Computed values

| Compound | Symmetry | System | Theory | Result | experiment |
|---|---|---|---|---|---|
| platinum disulfide | - | nanosheet | PBEsol | lattice parameter along the a axis 3.531 Å; nearest-neighbor distance averaged over all atoms 2.375 Å; separation of the outermost nuclei along the surface normal 2.437 Å | - |
| Ti₂VS₂Se₄ | P3m1 | - | PBE+D3(BJ) | lattice parameter along the a axis 3.391 Å; length of lattice vector c 17.27 Å; D_calc 5.085 g/cm3; nearest-neighbor distance averaged over all atoms 2.462 Å; smallest first-neighbour distance of titanium 2.397 Å; first-shell Ti bond distance (max.) 2.546 Å | - |
| NiSi₃P₄ | I4̄2m | uniaxial [110] strain of +1.5% | LDA | lattice parameter along the a axis 5.177 Å; length of lattice vector c 10.24 Å; D_calc 3.229 g/cm3; nearest-neighbor distance averaged over all atoms 2.182 Å; smallest first-neighbour distance of nickel 2.133 Å; first-shell Ni bond distance (max.) 2.135 Å | unstrained NiSi3P4 (I-42m): a = 5.16, c = 10.35 Å (diffraction) |
| PbAs2O6 | P-31m | at 5 GPa | PBEsol | lattice parameter along the a axis 4.871 Å; length of lattice vector c 5.355 Å; D_calc 6.835 g/cm3; nearest-neighbor distance averaged over all atoms 1.910 Å; smallest first-neighbour distance of oxygen 1.838 Å; first-shell O bond distance (max.) 1.838 Å | PbAs2O6 (P-31m) at ambient pressure: density 6.42 g/cm³ (288 K); PbAs2O6 (PbSb2O6 type, P-31m) at ambient pressure: a = 4.87, c = 5.49 Å |
| EuZnGe | P6₃/mmc | - | PBE+U | lattice parameter along the a axis 4.326 Å; length of lattice vector c 18.10 Å | - |
| SmNd | P6₃/mmc | - | PBEsol | lattice parameter along the a axis 3.586 Å; length of lattice vector c 11.58 Å; D_calc 7.587 g/cm3; nearest-neighbor distance averaged over all atoms 3.560 Å | - |
| Rb2MnW3O12 | R-3m | - | PBE+U | lattice parameter along the a axis 7.355 Å; length of lattice vector c 17.47 Å | - |
| GeSn5N8 | Pm | - | PBE | lattice parameter along the a axis 8.690 Å; b-axis length 3.403 Å; length of lattice vector c 8.788 Å; D_calc 5.714 g/cm3; nearest-neighbor distance averaged over all atoms 1.996 Å; conventional unit cell angle β 119.5 deg | - |
| W3Ag | P2/m | at 2.5 GPa | PBE | lattice parameter along the a axis 2.692 Å; b-axis length 4.541 Å; length of lattice vector c 5.415 Å; D_calc 16.82 g/cm3; nearest-neighbor distance averaged over all atoms 2.692 Å; smallest first-neighbour distance of tungsten 2.692 Å | - |
| BiMn₂SbO₆ | R3 | +0.75% isotropic strain within the (0001) plane | PBEsol | lattice parameter along the a axis 5.561 Å; length of lattice vector c 13.63 Å; D_calc 7.323 g/cm3; nearest-neighbor distance averaged over all atoms 2.023 Å; smallest first-neighbour distance of oxygen 1.947 Å; first-shell O bond distance (max.) 2.139 Å | - |
| zirconia | P4₂/nmc | uniaxial [001] strain of -1.2% | PBEsol | lattice parameter along the a axis 3.592 Å; length of lattice vector c 5.114 Å; D_calc 6.203 g/cm3; nearest-neighbor distance averaged over all atoms 2.082 Å; smallest first-neighbour distance of zirconium 2.082 Å; first-shell Zr bond distance (max.) 2.082 Å | unstrained ZrO2 (tetragonal, P42/nmc): a = 5.11 Å (face-centred fluorite-type cell), density 6.1 g/cm³ (high-temperature form) |
| In₂Ga₃AlN₆ | Cm | - | PBEsol | lattice parameter along the a axis 17.27 Å; b-axis length 3.273 Å; length of lattice vector c 5.281 Å; D_calc 6.115 g/cm3; nearest-neighbor distance averaged over all atoms 1.960 Å; conventional unit cell angle β 90.06 deg | - |
| TiSiC₂ | P3m1 | - | PBEsol | lattice parameter along the a axis 3.204 Å; length of lattice vector c 20.80 Å; D_calc 3.591 g/cm3; nearest-neighbor distance averaged over all atoms 1.920 Å; smallest first-neighbour distance of titanium 1.969 Å; first-shell Ti bond distance (max.) 2.091 Å | - |
| hexagonal barium zirconium selenide | P6₃/mmc | - | r2SCAN | lattice parameter along the a axis 7.211 Å; length of lattice vector c 6.435 Å; D_calc 5.335 g/cm3; nearest-neighbor distance averaged over all atoms 2.868 Å | - |
| K3TaNb2O9 | Cmmm | -0.8% biaxial strain in the (001) plane | PBEsol | lattice parameter along the a axis 5.594 Å; b-axis length 16.78 Å; length of lattice vector c 3.999 Å; D_calc 5.555 g/cm3; nearest-neighbor distance averaged over all atoms 2.144 Å; smallest first-neighbour distance of niobium 1.976 Å | - |
| TiSO₅ | Pnma | -0.8% isotropic strain within the (100) plane | PBE | lattice parameter along the a axis 11.26 Å; b-axis length 5.262 Å; length of lattice vector c 6.596 Å; D_calc 2.718 g/cm3; nearest-neighbor distance averaged over all atoms 1.566 Å; smallest first-neighbour distance of sulfur 1.468 Å | TiSO5 (Pnma): a = 10.953, b = 5.152, c = 6.426 Å (298 K, diffraction, on the paper's own axes); unstrained TiSO5 (orthorhombic, Pmn21): density 2.96 g/cm³ |